Ga2AlBSb4 (P3m1) by PBEsol -> DOS within ~0.2 eV of EF 0.057 states/eV per atom, shear modulus (VRH average) 33.77 GPa, Hill Young's modulus EH 85.11 GPa, elastic tensor component C11 103.4 GPa, elastic tensor component C12 37.10 GPa, elastic tensor component C13 28.27 GPa
Cu2SnGaP4 (I-4), in the unit cell of Cu2SnSiP4 by HSE06 -> DOS within ~0.2 eV of EF 0.380 states/eV per atom
W5Fe (P4/mmm) by HSE12s -> DOS within ~0.2 eV of EF 0.348 states/eV per atom, spin polarization around the Fermi energy 6.88 %, maximum local spin moment 3.510 μ_B
Sn3Ge2C (I-4m2), +1% [001] uniaxial strain by revTPSS -> DOS within ~0.2 eV of EF 0.157 states/eV per atom
Ni2PdSn (Cmcm) by HISS -> DOS within ~0.2 eV of EF 0.287 states/eV per atom
L12 Fe3Pt (Pm-3m) by r2SCAN+SOC -> DOS within ~0.2 eV of EF 0.967 states/eV per atom, maximum local spin moment 3.055 μ_B, largest orbital moment magnitude on any atom 0.087 μ_B [lab value: ordered moment 2.7 μB (for Fe)]
Ti2GeO (R3m) by N12 -> DOS within ~0.2 eV of EF 0.650 states/eV per atom, average band velocity magnitude at EF 2.560 10⁵ m/s
NiLi7 (Fm-3m) by r2SCAN -> DOS within ~0.2 eV of EF 0.404 states/eV per atom